Task: estimate the PET-OMat-S (machine-learned potential) result for monoclinic SrSnS2 (P2_1/m).
Answer: formation enthalpy -1.28 eV/atom

As measured, LuVO4 (I41/amd) has a band gap of 3.87 eV (luminescence excitation spectra).
Q: What does optB88-vdW give for zircon-type LuVO4?
A: The calculated widest DOS gap near the Fermi level EF is 2.823 eV and the calculated ε(lowest unoccupied) − ε(highest occupied) is 2.823 eV.